Calculated properties

lithium arsenide (space group P6/mmm), (11$\bar{2}$0) surface plane, thickness t = 9.0 Å
functional: PBE+D3(BJ)
surface formation energy: 0.75 J m-2

magnesium tin nitride (space group P3m1)
functional: LDA
calculated E$_g$: 0.00 eV
lab value: MgSnN2 (alloy, Fm-3m): band gap = 2.3 eV

zinc blende indium antimonide, (110) surface plane, thickness t = 9.2 Å
functional: WC
remark: doubtful: it includes the strain energy of another functional's geometry
surface formation energy: 0.46 J m-2

YTlGe (space group Cmcm), (010) surface plane, thickness t = 15.5 Å
functional: PBE
surface formation energy: 0.86 J m-2

TaNbO5 (space group Pmn21)
functional: PBE
lattice parameter a: 3.860 Å
length of lattice vector b: 3.948 Å
cell parameter along the c axis: 13.06 Å
ρ: 5.903 g/cm3
average nearest-neighbor distance ⟨d$_{NN}$⟩: 1.887 Å
shortest interatomic distance: 1.794 Å

B27 iron monoboride, (001) surface plane, thickness t = 6.0 Å
functional: PBE
electronic density of states near the Fermi level (within about 0.2 eV): 0.627 states/eV per atom
degree of spin polarisation around E$_F$: -38.64 %
highest spin magnetic moment among all atomic sites: 2.067 μB

GeBi$_2$Sb$_2$Te$_7$ (space group P$\bar{3}$m1), neutral Te-on-Bi antisite defect, calculated in a cell of 36 atoms
functional: rev-vdW-DF2
remark: doubtful
net μ$_{spin}$ per cell: 0.110 μB
highest spin magnetic moment among all atomic sites: 0.015 μB

MoWFe$_2$Ga$_4$Ge$_4$ (space group I$\bar{4}$2m)
functional: r2SCAN
remark: doubtful: it includes the strain energy of another functional's geometry
formation enthalpy: 0.05 eV atom⁻¹

Ni2GeSi (space group Pmn21)
functional: PET-OMat-S (machine-learned potential)
formation enthalpy: -0.38 eV atom⁻¹

C15 yttrium dialuminide, neutral vacancy on the Y sublattice, Y-rich limit, 48-atom supercell
functional: r2SCAN
defect formation enthalpy ΔH$_f$: 2.56 eV

Cs$_2$GeCS (space group P$\bar{6}$m2), (11$\bar{2}$0) surface plane, thickness t = 5.3 Å
functional: PBE+D3(BJ)
work function φ: 3.62 eV

V$_2$MnGaO$_6$ (space group R3)
functional: PET-OMat-S (machine-learned potential)
volume per atom: 10.7 A^3/atom